Computed values

At the RPBE level, HfSn3Se8 (space group Pm-3m) shows a density of states within about 0.4 eV of the Fermi energy of 0.725 states/eV per atom.
At the r²SCAN level, Pb2SO5 (space group C2/m, no. 12) shows a cell parameter a of 13.78 Å, a lattice parameter b of 5.700 Å, a c-axis length of 7.072 Å, a density ρ of 6.971 g/cm^3, an average nearest-neighbor distance of 1.789 Å and a ∠(a, c) of the conventional cell of 115.4 deg. Experimentally, Pb2SO5 (C2/m) has a = 13.746, b = 5.696, c = 7.066 Å (on the paper's own axes) and a density of 6.92 g/cm³ (lanarkite, single crystal, flotation).
According to r²SCAN, NiSi2 (space group Fm-3m, no. 225) has a B0 of 163 GPa.
According to GW (G0W0@PBE), Cd2ZnS3 (space group P3m1, no. 156) has a theoretical band gap of 2.13 eV.
At the HSE06@PBE level, YInAlGaO6 (space group R3, no. 146) (-0.5% biaxial strain in the (0001) plane) shows a theoretical band gap of 4.52 eV.
According to RPBE, Ta2O5 (space group Cmmm, no. 65) (started as Cmmm) has a theoretical minimum direct band gap of 2.769 eV. In experiments on Ta2O5 (Amm2), the band gap is 4.0 eV (powder, diffuse reflectance).
According to MACE-MPA-0 (machine-learned potential), In3AlGa2N6 (space group P31m, no. 157) (-1.5% uniaxial strain along [0001]) has a V/N of 13.5 Å³ per atom.
According to PBE, Y3In2GaN6 (space group P4mm, no. 99) has a density ρ of 6.628 g/cm^3, an average nearest-neighbor distance of 2.248 Å, a cell parameter a of 3.421 Å, a c-axis length of 13.91 Å and a mean distance between the gallium site and the 2 closest atoms of 2.119 Å.
According to vdW-DF-cx, Ba3VO5 (space group I4/mcm) (remark: doubtful) has a density of states within about 0.4 eV of the Fermi energy of 0.341 states/eV per atom and a spin polarization ratio near the Fermi energy of 81.56 %.
According to PBEsol, CdZnSSe (space group P3m1, no. 156) (-1.5% biaxial strain in the (11-20) plane) has a theoretical band gap of 0.72 eV. Measurements on Cd0.5Zn0.5S0.5Se0.5 (wurtzite, P63mc) find a band gap of 2.45 eV (film, 300 K, optical transmission).
According to PET-OMAD-S (machine-learned potential), tetragonal BaTiO3 (+1.5% biaxial strain in the (001) plane) (remark: without LO-TO splitting) has a highest optical phonon frequency at Γ of 495 cm-1. In experiments on unstrained BaTiO3 (P4mm), the highest zone-centre phonon is 515 cm⁻¹ (single crystal, Raman).
At the PBE level, Zn2As3I (space group C2/c, no. 15) shows a V/N of 24.3 Å³ per atom.